Calculated properties

When triclinic C₁₇H₁₅NO₄ [P1] (pressurized to 4.5 GPa) is calculated with DD-RSH-CAM, the calculated direct band gap is 4.503 eV. When wurtzite cadmium telluride is calculated with r2SCAN, the Debye characteristic temperature from elastic data is 158.8 K. Experiment gives CdTe (F-43m) a Debye temperature of 158 K. We ran PET-OMat-S (machine-learned potential) on tetragonal calcium tungsten nitride (Ca₃W₂N₆) [I4/mmm] (under biaxial strain of +1% in the (001) plane) and found that its E_strain is 1.619 meV per atom and its average in-plane stress (tensile positive) is 2.726 GPa. We ran HSE06 on tetragonal lanthanum nickel oxide (LaNiO₂) [P4/mmm] (pressurized to 15 GPa) and found that its calculated E_gap is 0.00 eV. When Au2Al2GeO6 [C2/m] is calculated with LDA, the m_e* is 0.60 m_0. We ran HSE06 on PtAgRu6 [P2/m] and found that its DOS within ~0.2 eV of E_F is 0.676 states/eV per atom, its Voigt–Reuss–Hill shear modulus is 155.5 GPa, its Young's modulus E in the Hill approximation is 394.1 GPa, its ν (Hill average) is 0.267, its polycrystalline longitudinal sound velocity is 6.013 km/s and its polycrystalline transverse sound velocity is 3.391 km/s. We ran PBEsol on hexagonal zinc selenide [P6₃mc] (ε_[112̄0] = -1.6%, uniaxial) and found that its volume is 22.2 Å3/atom. In experiments on unstrained ZnSe (F-43m), the volume is 22.76 Å³/atom (diffraction). We ran HSE06 on orthorhombic In₂GaP₂As [Immm] and found that its calculated E_gap is 0.00 eV. We ran PBEsol on 4H-silicon carbide [P6₃mc] ([11̄00]–[112̄0] shear strain: +4.5%) and found that its m_e* is 0.34 m_0. When unstrained SiC (4H, P63mc) is measured, the electron mass is 0.36 m_e (300 K). When Fe5CoPd4 [Cmmm] is calculated with r2SCAN, the DOS within ~0.2 eV of E_F is 0.644 states/eV per atom, the spin polarization ratio near the Fermi energy is -63.67 % and the largest atomic spin magnetic moment is 3.168 μ_B. When orthorhombic palladium zinc oxide (Pd₃ZnO₆) [Cmmm] (ε_[010] = -0.5%, uniaxial) is calculated with HSE06, the distance from O to its farthest first-shell neighbor is 2.160 Å and the average transverse strain is 0.159 %. When orthorhombic yttrium scandium indium nitride (Y₂ScInN₄) [Pmm2] is calculated with r2SCAN, the m_e* is 0.32 m_0.